First-principles data

Formula	Symmetry	Case	observed	Method	Result
Co2Ni6Si3Ge	P3m1	at 15 GPa	-	DFT-PBEsol	unit-cell parameter a 3.819 Å; c lattice constant 9.626 Å; ρ 8.561 g cm⁻³; avg. NN distance r<sub>NN</sub> 2.267 Å; minimum distance from Si to its nearest neighbors 2.208 Å; distance from Si to its farthest first-shell neighbor 2.544 Å
ScAlO3	C2/c	-	ScAlO3 (perovskite, Pnma): density = 4.28 g/cm³	DFT-r2SCAN	unit-cell parameter a 8.802 Å; b-axis length 5.143 Å; c lattice constant 5.093 Å; ρ 4.229 g cm⁻³; avg. NN distance r<sub>NN</sub> 1.908 Å; interaxial angle β in the conventional cell 125.2 degrees
F<sub>12</sub>Mg<sub>4</sub>NaRb<sub>3</sub>	Im-3m	biaxially strained by +1.5% in the (111) plane	-	DFT-PBE	unit-cell parameter a 8.232 Å; ρ 3.600 g cm⁻³; avg. NN distance r<sub>NN</sub> 2.221 Å; minimum distance from Na to its nearest neighbors 2.838 Å; distance from Na to its farthest first-shell neighbor 2.902 Å; ε<sub>⊥</sub> (normal to the (111) plane) -0.925 %
HfZrO4	Pc	+1.5% biaxial strain in the (001) plane	-	DFT-PBE	unit-cell parameter a 5.244 Å; b-axis length 5.295 Å; c lattice constant 5.293 Å; ρ 7.665 g cm⁻³; avg. NN distance r<sub>NN</sub> 2.110 Å; minimum distance from Zr to its nearest neighbors 2.083 Å
Fe<sub>3</sub>Mn<sub>2</sub>	Fmmm	biaxially strained by -1.2% in the (001) plane	-	DFT-PBEsol	unit-cell parameter a 2.726 Å; b-axis length 3.854 Å; c lattice constant 20.02 Å; ρ 8.761 g cm⁻³; avg. NN distance r<sub>NN</sub> 2.360 Å; minimum distance from Fe to its nearest neighbors 2.360 Å
Mo2Co	Fm-3m	at 3 GPa	-	DFT-PBEsol	unit-cell parameter a 5.639 Å; ρ 9.292 g cm⁻³; avg. NN distance r<sub>NN</sub> 2.442 Å; minimum distance from Co to its nearest neighbors 2.442 Å; distance from Co to its farthest first-shell neighbor 2.442 Å; ΔV/V -1.292 %
Cu<sub>2</sub>NiZn	P4/mmm	biaxially strained by +0.8% in the (001) plane	unstrained Cu2NiZn (P4/mmm): a = 3.635, c = 3.635 Å	DFT-PBEsol	unit-cell parameter a 3.569 Å; c lattice constant 3.612 Å; ρ 9.063 g cm⁻³; avg. NN distance r<sub>NN</sub> 2.524 Å; minimum distance from Ni to its nearest neighbors 2.524 Å; distance from Ni to its farthest first-shell neighbor 2.539 Å
AsGaInSb	Pmm2	biaxially strained by -0.75% in the (010) plane	-	DFT-r2SCAN	unit-cell parameter a 4.268 Å; b-axis length 4.359 Å; c lattice constant 6.107 Å; ρ 5.572 g cm⁻³; avg. NN distance r<sub>NN</sub> 2.581 Å; minimum distance from In to its nearest neighbors 2.650 Å
COW<sub>2</sub>	Cc	6 GPa	-	DFT-PBE	unit-cell parameter a 5.719 Å; b-axis length 9.974 Å; c lattice constant 5.888 Å; ρ 15.65 g cm⁻³; avg. NN distance r<sub>NN</sub> 2.158 Å; minimum distance from O to its nearest neighbors 2.163 Å
CeLuSn<sub>6</sub>	P4/mmm	-	-	DFT-PBE	unit-cell parameter a 4.717 Å; c lattice constant 9.390 Å; ρ 8.165 g cm⁻³; avg. NN distance r<sub>NN</sub> 3.304 Å
Ba2CdTeS6	I4/m	at 3 GPa	-	DFT-PBEsol	unit-cell parameter a 6.562 Å; c lattice constant 11.28 Å; ρ 4.833 g cm⁻³; avg. NN distance r<sub>NN</sub> 2.656 Å; minimum distance from Te to its nearest neighbors 2.556 Å; distance from Te to its farthest first-shell neighbor 2.648 Å
YSc2InN4	P2/m	+2.4% biaxial strain in the (001) plane	-	DFT-r2SCAN	unit-cell parameter a 5.801 Å; b-axis length 3.376 Å; c lattice constant 5.685 Å; ρ 5.566 g cm⁻³; avg. NN distance r<sub>NN</sub> 2.320 Å; minimum distance from Y to its nearest neighbors 2.397 Å